formula & space group & case & method & remark & result & lab value \\
\hline
Sn2Si6C7Ge & P3m1 & - & MACE-MPA-0 (machine-learned potential) & - & shear modulus (Hill average) 59.34 GPa; Young's modulus (Hill average) 154.6 GPa; elastic constant C11 262.7 GPa; elastic constant C12 79.99 GPa; elastic constant C13 91.70 GPa; elastic constant C33 153.8 GPa & - \\
Rb2PbCdF6 & P4/mmm & - & PET-MAD-S 1.6 (machine-learned potential) & - & shear modulus (Hill average) 17.93 GPa; Young's modulus (Hill average) 48.05 GPa; elastic constant C11 107.6 GPa; elastic constant C12 19.95 GPa; elastic constant C13 22.23 GPa; elastic constant C33 105.5 GPa & - \\
epsilon-CoSi & - & - & DFT-PBEsol & - & shear modulus (Hill average) 126.7 GPa; Young's modulus (Hill average) 323.7 GPa; elastic constant C11 405.8 GPa; elastic constant C12 160.5 GPa; elastic constant C44 129.5 GPa & C11 = 354.3 GPa (single crystal, 6.5 K, sound velocities), C12 = 131.3 GPa (single crystal, 300 K), C44 = 115.9 GPa (single crystal, 300 K) \\
ordered NaTa0.5Nb0.5O3 & P4/mmm & - & MACE-MPA-0 (machine-learned potential) & - & shear modulus (Hill average) 99.60 GPa; Young's modulus (Hill average) 252.8 GPa; elastic constant C11 391.9 GPa; elastic constant C12 77.93 GPa; elastic constant C13 77.12 GPa; elastic constant C33 395.4 GPa & - \\
AuInFe4Se8 & F-43m & - & MACE-MPA-0 (machine-learned potential) & - & shear modulus (Hill average) 16.55 GPa; Young's modulus (Hill average) 43.63 GPa; elastic constant C11 53.97 GPa; elastic constant C12 32.93 GPa; elastic constant C44 22.43 GPa & - \\
ordered Y3Sc0.5In0.5N4 & R-3m & - & SevenNet-0+D3(BJ) (machine-learned potential) & - & shear modulus (Hill average) 82.94 GPa; Young's modulus (Hill average) 212.0 GPa; elastic constant C11 274.2 GPa; elastic constant C12 109.1 GPa; elastic constant C13 99.27 GPa; elastic constant C33 271.2 GPa & - \\
ordered Sn0.25Ge0.75Se0.5Te0.5 & C2/m & - & MACE-MPA-0 (machine-learned potential) & - & shear modulus (Hill average) 26.26 GPa; Young's modulus (Hill average) 67.12 GPa; Poisson's ratio (Hill average) 0.278; longitudinal speed of sound in a polycrystal 3.779 km/s; transverse speed of sound in a polycrystal 2.095 km/s; elastic Debye temperature 234.5 K & - \\
VNbC & P3m1 & - & PET-OMat-S (machine-learned potential) & - & shear modulus (Hill average) 74.34 GPa; Young's modulus (Hill average) 199.0 GPa; elastic constant C11 371.9 GPa; elastic constant C12 121.6 GPa; elastic constant C13 126.0 GPa; elastic constant C33 357.5 GPa & - \\
wurtzite InN & - & - & DFT-PBEsol & doubtful & shear modulus (Hill average) 52.76 GPa; Young's modulus (Hill average) 140.0 GPa; elastic constant C11 212.6 GPa; elastic constant C12 108.0 GPa; elastic constant C13 88.41 GPa; elastic constant C33 221.0 GPa & C12 = 104 GPa (wurtzite, 300 K); InN (P63mc): C11 = 225 GPa (film, grazing-incidence inelastic x-ray scattering), C13 = 108 GPa (film, grazing-incidence inelastic x-ray scattering), C33 = 265 GPa (film, grazing-incidence inelastic x-ray scattering) \\
rock-salt YN & Fm-3m & - & optB88-vdW & - & shear modulus (Hill average) 125.0 GPa; Young's modulus (Hill average) 299.5 GPa; elastic constant C11 333.0 GPa; elastic constant C12 81.78 GPa; elastic constant C44 124.5 GPa & - \\
In2AlSb3 & I-4m2 & - & DFT (LDA) & - & shear modulus (Hill average) 24.97 GPa; Young's modulus (Hill average) 64.21 GPa; elastic constant C11 88.37 GPa; elastic constant C12 23.36 GPa; elastic constant C13 38.66 GPa & - \\
Hg2CdSeTe2 & I-4m2 & - & Stillinger-Weber (force field) & - & shear modulus (Hill average) 17.40 GPa; Young's modulus (Hill average) 46.27 GPa; elastic constant C11 70.73 GPa; elastic constant C12 28.74 GPa; elastic constant C13 36.39 GPa; elastic constant C33 62.19 GPa & - \\
Cu2InScO4 & P-3m1 & - & r²SCAN+D3(BJ) & - & shear modulus (Hill average) 43.77 GPa; Young's modulus (Hill average) 119.6 GPa; elastic constant C11 209.8 GPa; elastic constant C12 78.84 GPa; elastic constant C13 111.3 GPa & - \\
TiNiSi2 & P4/mmm & - & MACE-MPA-0 (machine-learned potential) & - & shear modulus (Hill average) 65.40 GPa; Young's modulus (Hill average) 175.7 GPa; elastic constant C11 247.1 GPa; elastic constant C12 164.3 GPa; elastic constant C13 148.4 GPa; elastic constant C33 268.9 GPa & - \\
2H-SiC & P63mc & starting prototype: wurtzite & EDIP (force field) & - & shear modulus (Hill average) 152.3 GPa; Young's modulus (Hill average) 373.1 GPa; elastic constant C11 436.9 GPa; elastic constant C12 128.7 GPa; elastic constant C13 112.3 GPa; elastic constant C33 453.1 GPa & SiC (4-layer polytype, P63mc): Young's modulus = 453 GPa (ceramic, mixed 4H/6H, powder with 1.69 wt% O, 3.20 g/cm3); SiC (phase not stated): shear modulus = 170 GPa (ceramic, sintered plate, average of nine points, ultrasonic pulse-echo) \\
HfZrCrN3 & P3m1 & - & MACE-MPA-0 (machine-learned potential) & - & shear modulus (Hill average) 112.1 GPa; Young's modulus (Hill average) 289.6 GPa; elastic constant C11 396.8 GPa; elastic constant C12 164.1 GPa; elastic constant C13 152.6 GPa; elastic constant C33 354.4 GPa & - \\
ZnSO4 & F-43m & - & DFT-PBEsol & - & shear modulus (Hill average) 9.00 GPa; Young's modulus (Hill average) 26.00 GPa; elastic constant C11 83.19 GPa; elastic constant C12 74.56 GPa; elastic constant C44 14.66 GPa & - \\
Li2NbBiO6 & R3 & - & MACE-MPA-0 (machine-learned potential) & - & shear modulus (Hill average) 29.21 GPa; Young's modulus (Hill average) 77.55 GPa; elastic constant C11 158.3 GPa; elastic constant C12 75.32 GPa; elastic constant C13 26.49 GPa; elastic constant C33 121.4 GPa & - \\
Sc3BSn & Pm-3m & on the lattice of Sc3BPb & MACE-MPA-0 (machine-learned potential) & - & shear modulus (Hill average) 55.89 GPa; Young's modulus (Hill average) 126.6 GPa; elastic constant C11 141.6 GPa; elastic constant C12 15.24 GPa; elastic constant C44 51.51 GPa; Poisson's ratio (Hill average) 0.132 & - \\
ordered CdS0.1Se0.9 & Cm & - & SevenNet-0 (machine-learned potential) & - & shear modulus (Hill average) 13.23 GPa; Young's modulus (Hill average) 36.17 GPa & - \\
ordered LiGa0.5Al0.5Ge & R3m & - & DFT-PBE & - & shear modulus (Hill average) 44.64 GPa; Young's modulus (Hill average) 104.8 GPa; elastic constant C11 115.7 GPa; elastic constant C12 22.83 GPa; elastic constant C13 21.11 GPa; elastic constant C33 119.8 GPa & - \\
ordered Ta0.5Nb0.5Si & R-3m & - & PET-OMAD-S (machine-learned potential) & - & shear modulus (Hill average) 51.83 GPa; Young's modulus (Hill average) 140.4 GPa; elastic constant C11 230.9 GPa; elastic constant C12 105.3 GPa; elastic constant C13 145.8 GPa; elastic constant C33 186.9 GPa & - \\
Ba2SnZrO6 & P4/mmm & - & MACE-MPA-0 (machine-learned potential) & - & shear modulus (Hill average) 82.98 GPa; Young's modulus (Hill average) 207.5 GPa; elastic constant C11 250.3 GPa; elastic constant C12 91.17 GPa; elastic constant C13 77.96 GPa; elastic constant C33 251.9 GPa & - \\
MnCoC2O6 & R-3 & - & PET-OMat-S (machine-learned potential) & - & shear modulus (Hill average) 50.32 GPa; Young's modulus (Hill average) 129.9 GPa; elastic constant C11 214.5 GPa; elastic constant C12 80.16 GPa; elastic constant C13 65.01 GPa; elastic constant C33 123.8 GPa & - \\
BiInNi2O6 & R3 & - & PET-OMat-S (machine-learned potential) & - & shear modulus (Hill average) 64.24 GPa; Young's modulus (Hill average) 167.2 GPa; elastic constant C11 242.2 GPa; elastic constant C12 115.0 GPa; elastic constant C13 93.14 GPa; elastic constant C33 191.0 GPa & - \\
PbGeTi2O6 & P4/mmm & - & MACE-MPA-0 (machine-learned potential) & - & shear modulus (Hill average) 75.14 GPa; Young's modulus (Hill average) 195.9 GPa; elastic constant C11 274.4 GPa; elastic constant C12 115.6 GPa; elastic constant C13 111.3 GPa; elastic constant C33 269.8 GPa & - \\
SnSi3 & Fmm2 & - & PET-OMat-S (machine-learned potential) & - & shear modulus (Hill average) 32.79 GPa; Young's modulus (Hill average) 83.90 GPa & - \\
ordered PtSi0.25Ge0.75 & Pm & - & PET-OMat-S (machine-learned potential) & - & shear modulus (Hill average) 44.11 GPa; Young's modulus (Hill average) 120.4 GPa; Poisson's ratio (Hill average) 0.365; longitudinal speed of sound in a polycrystal 4.005 km/s; transverse speed of sound in a polycrystal 1.846 km/s; elastic Debye temperature 243.4 K & - \\
Ag2HgSiTe4 & I-42m & - & DFT (r2SCAN) & - & shear modulus (Hill average) 14.41 GPa; Young's modulus (Hill average) 39.00 GPa; elastic constant C11 56.51 GPa; elastic constant C12 37.55 GPa; elastic constant C13 38.91 GPa & - \\
AlSc4N5 & I4/m & - & PET-OMat-S (machine-learned potential) & - & shear modulus (Hill average) 146.5 GPa; Young's modulus (Hill average) 353.5 GPa; elastic constant C11 382.9 GPa; elastic constant C12 112.3 GPa; elastic constant C13 112.5 GPa; elastic constant C33 364.6 GPa & - \\
Mg2PI & R3m & at the lattice parameters of Mg2PBr & SevenNet-l3i5+D3(BJ) (machine-learned potential) & - & shear modulus (Hill average) 10.09 GPa; Young's modulus (Hill average) 28.28 GPa; elastic constant C11 82.45 GPa; elastic constant C12 62.63 GPa; elastic constant C13 23.55 GPa; elastic constant C33 64.23 GPa & - \\
ordered In0.25Ga0.75P & Cm & - & GFN1-xTB (tight binding) & - & shear modulus (Hill average) 36.17 GPa; Young's modulus (Hill average) 92.79 GPa; Poisson's ratio (Hill average) 0.283; Vickers hardness (empirical estimate) 5.461 GPa; longitudinal speed of sound in a polycrystal 5.457 km/s; transverse speed of sound in a polycrystal 3.002 km/s & - \\